Benchmark for La5Pb4 (Pnma)

### Formation energy
| source | value | notes |
|---|---|---|
| measured | -621.4 kJ/mol, or -0.7156 eV/atom | formation enthalpy, direct isoperibol calorimetry |
| measured | -621.3 kJ/mol, or -0.7155 eV/atom | formation enthalpy, 300 K, direct isoperibol calorimetry |
| r2SCAN+rVV10 | -0.829 eV/atom | calculated |
| r²SCAN | -0.836 eV/atom | calculated |